Computed values

SiO2 (I-4) by r²SCAN (remark: without LO-TO splitting) => top optical phonon 1191 cm-1; vs experimental value: SiO2 (P42/mnm): highest zone-centre phonon = 966.2 cm⁻¹ (Raman)
ordered Mg0.4Zn0.6Te (No. 119), uniaxial ε_[110] = +1.5%, ε_⊥ = 0 by r²SCAN (remark: without LO-TO splitting) => top optical phonon 298 cm-1
CsCu2BiCl6 (R-3), at 1 GPa by r²SCAN (remark: without LO-TO splitting) => top optical phonon 279 cm-1
TiInSeS (No. 160) by MACE-MPA-0 (machine-learned potential) (remark: without LO-TO splitting) => top optical phonon 288 cm-1
ordered AlP0.25As0.5Sb0.25 (No. 160), pressure: 6 GPa by PBEsol (remark: without LO-TO splitting) => top optical phonon 456 cm-1
CaBeSbH (No. 156) by PBEsol (remark: without LO-TO splitting) => top optical phonon 1492 cm-1
ordered Cd0.75Hg0.25Se0.25Te0.75 (No. 160) by Stillinger-Weber (force field) (remark: without LO-TO splitting) => top optical phonon 234 cm-1
greenockite (CdS), -1.5% axial strain in the [1-100] direction by r²SCAN (remark: without LO-TO splitting) => top optical phonon 297 cm-1; vs experimental value: CdS (F-43m): highest zone-centre phonon = 246 cm⁻¹ (film, 4.1 nm, 100 K, in situ resonant Raman)